Computed values

r2SCANh gives barium cadmium tin phosphide (BaCdSnP2) (R-3m) a cell volume per atom of 26.8 Å^3/atom.
r²SCAN predicts that LiSiC2 (P-4n2) has an E_f of 0.41 eV per atom.
r2SCAN, from the Fermi surface predicts that gold silicide (Au5Si3) (C2/m) has a mean plasma frequency of 3.52 eV.
PBEsol, for the best-conducting or the mean polarisation predicts that Ti8O5N3F8 (P4/mmm) (wavelength: 555, thickness: 200) has a ħω_p of the lowest plasmon (most conductive polarisation or polarisation average) of 1.94 eV.
r2SCAN+rVV10 gives Ba3GaBi3PF2 (Pma2) a magnetic moment of 0.00 μB/atom.
r²SCAN predicts that Mn3Co3GeSiP (P-6) has a bulk modulus K of 178 GPa.
Boltzmann equation in r2SCAN gives zinc gallium oxide (Zn2Ga2O5) (Imm2) (temperature: 300) a κl,avg (300 K, phonon BTE, r2SCAN) of 16.86 W/mK, a smallest principal value of the lattice thermal conductivity tensor at room temperature calculated with the r²SCAN functional of 8.21 W/mK, a lattice thermal conductivity anisotropy κ_max/κ_min at room temperature (r2SCAN) of 3.7, a mean phonon Γ/ω (r2SCAN, 300 K) of 1.2 % and a relative coherence contribution to the lattice thermal conductivity at room temperature (BTE, r2SCAN) of 1.15 %.
r²SCAN gives Ruddlesden-Popper SrLa2Al2O7 (I4/mmm) (temperature: 300) a highest principal lattice thermal conductivity (LTC) at room temperature from an r2SCAN phonon BTE calculation of 9.28 W/mK, a κL (avg., isotopically pure, 300 K, r2SCAN-BTE) of 8.43 W/mK, a four-phonon scattering fraction for heat-carrying modes at room temperature from the Boltzmann transport equation with r2SCAN of 11.4 %, a r2SCAN BTE mean free path Λ50 at 50% thermal conductivity accumulation at room temperature of 20.4 nm, a r2SCAN-BTE κl ∥ a at room temperature of 9.28 W/mK and a component of the lattice thermal conductivity tensor along b at room temperature (DFT-r2SCAN, BTE) of 9.28 W/mK.
r2SCAN+rVV10 predicts that α-MgAgSb (001) has an IP of 4.43 eV.
r2SCAN+rVV10 gives the (0001) facet of molybdenum telluride (MoTe2) (R-3m) a γ_surf of 0.17 J/m^2.
r²SCAN predicts that titanium tantalum iron antimonide (TiTa4Fe6Sb5) (P1) has a maximum on-site magnetic moment of 2.38 μB, a saturation magnetisation μ_0M_s of 0.00 T and an energy of the lowest non-ferromagnetic order relative to the ferromagnetic state of -12 meV per magnetic atom.
r²SCAN predicts that magnesium titanium vanadium oxide (Mg4Ti7VO16) (R-3m) has a maximum on-site magnetic moment of 1.93 μB, a saturation magnetisation μ_0M_s of 0.00 T, an absolute spin polarisation at the Fermi level of 0.00 % and an energy of the lowest non-ferromagnetic order relative to the ferromagnetic state of -26 meV per magnetic atom.
HSE predicts that chalcopyrite BeGeN2 has a calculated lowest direct bandgap of 4.53 eV, a calculated fundamental gap including spin–orbit effects of 4.45 eV, a mass density of 4.99 g/cm3 and an energy above the convex hull of competing phases of 6 meV atom⁻¹. In experiments on BeGeN2 (Pmc21), the band gap is 4.9 eV (powder, diffuse reflectance).
r²SCAN predicts that the (510) facet of zinc scandium nitride (ZnSc12N13) (I4/m) has a work function of 4.21 eV.
Boltzmann equation in r2SCAN predicts that yttrium iridium oxide (YIr2O6) (P-31m) (remark: without scattering by spins) has a highest-to-lowest directional ratio of lattice thermal conductivity κl at room temperature obtained by solving the BTE with r2SCAN force constants of 1.59, a minimum principal component of κph(300 K) from the BTE at the r²SCAN level of 7.09 W/mK and an orientationally averaged κ_lat at room temperature from r2SCAN of 9.9 W/mK.
r2SCAN+rVV10 gives Ge4Te5 (P-3m1) a cell volume per atom of 27.9 Å^3/atom.